First-principles data

With PBE+U, we obtain for BaFe3Mn4O12 (Im-3) a max. atomic spin moment ms of 4.260 μB. Experiment gives unstrained KCoF3 (P4/mmm) an ordered moment of 3.33 μB (powder, for Co, neutron diffraction). With PBEsol, we obtain for potassium cobalt fluoride (P4/mmm) (+0.8% uniaxial strain along [110]) a max. atomic spin moment ms of 2.519 μB, an energy difference ΔE with respect to the unstrained lattice of 0.175 meV/atom and an applied uniaxial stress (σ > 0 for tension) of 0.703 GPa. With PBEsol, we obtain for CuZr (Pm-3m) (remark: doubtful) a max. atomic spin moment ms of 0.108 μB. With PBE+U, we obtain for GdPtGe3 (Cmmm) a max. atomic spin moment ms of 6.920 μB. Calculations on BaNiSe2 (R-3m) with optB88-vdW yield a max. atomic spin moment ms of 1.175 μB. Calculations on a sheet of MnBi2S2Te2 with LDA (VWN) yield a max. atomic spin moment ms of 4.311 μB. Calculations on Rb3Cr2O2F7 (C2/c) with PBE+U yield a max. atomic spin moment ms of 2.160 μB. Calculations on a nanosheet of MnBi2Te4 with RPBE yield a max. atomic spin moment ms of 4.167 μB. With PBE, we obtain for PbFe2SnO6 (R3) (+4.5% shear strain between [1-100] and [11-20]) a max. atomic spin moment ms of 3.745 μB, an energy difference ΔE with respect to the unstrained lattice of 4.548 meV/atom and a shearing stress of 2.610 GPa. With LDA, we obtain for CdMnTi2O6 (R3) (-0.75% biaxial strain in the (0001) plane) a max. atomic spin moment ms of 4.614 μB. Calculations on Fe2CoPd5 (P4/mmm) with PBE yield a max. atomic spin moment ms of 3.085 μB. Calculations on a nanosheet of titanium trichloride with r2SCAN yield a max. atomic spin moment ms of 0.770 μB. Calculations on CsMnZrF7 (Cmcm) with PBE+U yield a max. atomic spin moment ms of 4.700 μB. Measurements on MnTe (F-43m) find a Young's modulus of 34 GPa (film, nanoindentation on the). Measurements on MnTe (NiAs type, P63/mmc) find an ordered moment of 5 μB (for Mn). Measurements on MnTe (hexagonal, P63/mmc) find a longitudinal speed of sound of 3.32 km/s (306 K, in 40 kOe magnetic field) and a transverse speed of sound of 1.73 km/s (321 K, in 40 kOe magnetic field). With LDA, we obtain for MnTe (I-4m2) a max. atomic spin moment ms of 3.990 μB, an arithmetic mean of the Voigt and Reuss shear moduli of 3.05 GPa, an E_Hill of 8.97 GPa, a Poisson's ratio νH in the Hill approximation of 0.469, a polycrystalline longitudinal sound velocity of 3.053 km/s and a polycrystalline transverse sound velocity of 0.741 km/s. With PBE+U, we obtain for Na2Ni3VO8 (Pc) a max. atomic spin moment ms of 1.240 μB. With HSE06, we obtain for V2WMoS8 (P-6m2) (+2% uniaxial strain along [1-100]) a max. atomic spin moment ms of 1.001 μB. With r2SCAN, we obtain for Ti2CoSi (F-43m) (+2% biaxial strain in the (001) plane) a max. atomic spin moment ms of 1.418 μB. With PBE, we obtain for Ni4SiGeO8 (F-43m) a max. atomic spin moment ms of 1.567 μB and a mh* (harmonic average over directions) of 1.615 m0. With PBE, we obtain for Ta3VS10 (P4mm) (at 2 GPa) (remark: doubtful) a max. atomic spin moment ms of 0.547 μB. With PBE, we obtain for La2FeAlO6 (P4/mmm) (at 12 GPa) (remark: doubtful) a max. atomic spin moment ms of 2.021 μB. Calculations on Li7Mn4CoO12 (C2) (+2% biaxial strain in the (001) plane) with PBEsol (remark: not the ground state) yield a max. atomic spin moment ms of 3.505 μB, an energy difference ΔE with respect to the unstrained lattice of 5.954 meV/atom and a mean in-plane normal stress in the tension-positive convention of 6.051 GPa. Calculations on KNaNiF4 (I4mm) with PBEsol yield a max. atomic spin moment ms of 1.706 μB. Calculations on Na2Mn3Te3O16 (C2) with PBE+U yield a max. atomic spin moment ms of 3.810 μB. Experimentally, Co3O4 (Fd-3m) has an ordered moment of 3.02 μB (normal spinel, for Co). With r2SCAN, we obtain for cubic cobalt(II,III) oxide (remark: not the ground state) a max. atomic spin moment ms of 2.537 μB. Calculations on CoCuAl4O8 (F-43m) with PBEsol yield a max. atomic spin moment ms of 2.526 μB. Calculations on Sr3CuVO6 (R-3c) with PBE+U yield a max. atomic spin moment ms of 0.000 μB. Calculations on ZnCr2O4 (Fd-3m) (-2.4% biaxial strain in the (001) plane) with r2SCAN (remark: not the ground state) yield a max. atomic spin moment ms of 2.431 μB, an energy difference ΔE with respect to the unstrained lattice of 10.38 meV/atom and a mean in-plane normal stress in the tension-positive convention of -6.813 GPa. With HSE06, we obtain for H12CuPbN2O6 (P-1) a max. atomic spin moment ms of 0.703 μB. Calculations on LiVNbO4 (P4_322) with r2SCAN yield a max. atomic spin moment ms of 2.500 μB. When FeF2 (P42/mnm) is measured, the ordered moment is 4.05 μB (for Fe, at a low temperature). Calculations on rutile iron(II) fluoride (P4_2/mnm) with rSCAN yield a max. atomic spin moment ms of 3.427 μB. As measured, Sr2CuWO6 (I4/m) has an ordered moment of 0.57 μB (for Cu, 3 K, high-flux neutron powder diffraction). With LAK, we obtain for double perovskite strontium copper tungstate a max. atomic spin moment ms of 0.717 μB. With PBE, we obtain for Ca3Co3In (Pm) a max. atomic spin moment ms of 1.170 μB.